formula  space group  case  experiment  functional  result
Ga₂Ti₃Hf  #164  -  -  r²SCAN  E_f -0.44 eV per atom
Zn₅Hf  #65  -  -  r²SCAN  lowest zone-center optical phonon frequency (negative if imaginary) 91.74 cm-1
Cd₂Pt₂SSe₃  #160  -  -  r²SCAN  computed band-gap energy 0.00 eV
SnZr₂S₅Se  #156  -  -  LDA  computed band-gap energy 0.31 eV
BiO₂  #15  -0.8% uniaxial strain along [100]  unstrained BiO2 (C2/c): volume 13.98 Å³/atom (diffraction)  r²SCAN  cell volume per atom 14.2 Å³/atom
AgCu₅Si  #123  -  -  PET-OMat-S (machine-learned potential)  cell volume per atom 13.7 Å³/atom
Bi₂LaO₄Br  #123  +1.6% uniaxial strain along [100]  -  r²SCAN+D3(BJ)-ATM  strain energy 1.739 meV atom⁻¹; longitudinal stress in uniaxial tension (+) or compression (−) 1.914 GPa
PtHf  #129  -  -  HISS  lowest zone-center optical phonon frequency (negative if imaginary) 65.55 cm-1